{"formula": "Mg3SSe2", "sg": "Imm2, No. 44", "xc": "SevenNet-l3i5 (machine-learned potential)", "V/N [Å3/atom]": 26}
{"formula": "CuFeV2O7", "sg": "C2, No. 5", "xc": "MACE-MPA-0 (machine-learned potential)", "V/N [Å3/atom]": 13}
{"formula": "GeGa4Te7", "sg": "P-3m1, No. 164", "case": "-2% [1-100] uniaxial strain", "xc": "rev-vdW-DF2", "V/N [Å3/atom]": 27}
{"formula": "CdF2", "sg": "P-3m1, No. 164", "xc": "SevenNet-l3i5+D3(BJ) (machine-learned potential)", "V/N [Å3/atom]": 14, "observed": "CdF2 (Fm-3m): volume 13.03 Å³/atom (diffraction)"}